Simulation summary

Compound & Space group & System & Method & Result & measured \\
\hline
Rb₂ClBr & P4/mmm & -1.5% (001) biaxial strain & DFT-PBE & lattice constant a 4.037 Å; lattice constant c 8.240 Å; density 3.541 g/cm³; mean distance to the nearest neighbour 3.499 Å; shortest distance from Cl to its first shell of neighbours 3.478 Å; longest distance from Cl to its first shell of neighbours 3.478 Å & - \\
WMoSe₄ & - & 2D sheet & DFT (LDA) & lattice constant a 3.244 Å; lattice constant b 5.619 Å; mean distance to the nearest neighbour 2.501 Å; height between the outermost atoms 3.317 Å & - \\
TiRuO₃ & R3c & -1% uniaxial strain parallel to [0001] & DFT-r2SCAN & lattice constant a 4.905 Å; lattice constant c 14.79 Å; density 6.366 g/cm³; mean distance to the nearest neighbour 1.960 Å; shortest distance from Ti to its first shell of neighbours 1.937 Å; longest distance from Ti to its first shell of neighbours 2.107 Å & - \\
Y3Cr2Si3 & Cmcm & - & DFT-PBE & lattice constant a 4.168 Å; lattice constant b 10.93 Å; lattice constant c 13.79 Å & - \\
Ga3Al2NP4 & R3m & - & DFT-PBEsol & lattice constant a 3.737 Å; lattice constant c 45.59 Å; density 3.624 g/cm³; mean distance to the nearest neighbour 2.222 Å & - \\
2H-copper aluminum dioxide & P6₃/mmc & - & DFT-PBE & lattice constant a 2.882 Å; lattice constant c 11.41 Å; density 4.957 g/cm³; mean distance to the nearest neighbour 1.895 Å & a = 2.863, c = 11.314 Å (delafossite, 2H); CuAlO2 (rhombohedral, R-3m): density = 5.104 g/cm³ (X-ray) \\
NiCu & Pmmn & -0.75% (001) biaxial strain & DFT-PBEsol & lattice constant a 2.462 Å; lattice constant b 4.047 Å; lattice constant c 4.335 Å; density 9.400 g/cm³; mean distance to the nearest neighbour 2.460 Å; shortest distance from Ni to its first shell of neighbours 2.458 Å & - \\
cubic perovskite lead(II) titanate & - & at 8 GPa & DFT-PBE & lattice constant a 3.912 Å; density 8.408 g/cm³; mean distance to the nearest neighbour 2.118 Å; shortest distance from Pb to its first shell of neighbours 2.766 Å; longest distance from Pb to its first shell of neighbours 2.766 Å; change in volume -4.149 % & PbTiO3 (P4mm) at ambient pressure: density = 7.9 g/cm³ (single crystal); PbTiO3 (cubic perovskite, Pm-3m) at ambient pressure: a = 3.96 Å \\
wurtzite GaP & P63mc & - & DFT-PBEsol & lattice constant a 3.832 Å; lattice constant c 6.317 Å; density 4.163 g/cm³; mean distance to the nearest neighbour 2.351 Å & GaP (P63mc): a = 3.842, c = 6.335 Å (nanostructure, synchrotron X-ray diffraction); GaP (cubic -43m, F-43m): density = 4130 kg/m³, or 4.13 g/cm³ \\
LaCuSTe & P2₁/c & -0.75% (010) biaxial strain & DFT-r2SCAN & lattice constant a 6.461 Å; lattice constant b 7.824 Å; lattice constant c 7.455 Å; density 6.404 g/cm³; mean distance to the nearest neighbour 2.524 Å; shortest distance from La to its first shell of neighbours 2.876 Å & LaCuSTe (P21/c): a = 6.495, b = 7.769, c = 7.466 Å (153 K, X-ray diffraction, on the paper's own axes) \\
Ga₃AlP₄ & Amm2 & - & DFT-PBEsol & lattice constant a 3.852 Å; lattice constant b 7.702 Å; lattice constant c 10.89 Å; density 3.703 g/cm³; mean distance to the nearest neighbour 2.357 Å; shortest distance from Al to its first shell of neighbours 2.358 Å & - \\
TmMnB₂ & Pnma & - & DFT-PBE & lattice constant a 5.313 Å; lattice constant b 3.864 Å; lattice constant c 9.664 Å & - \\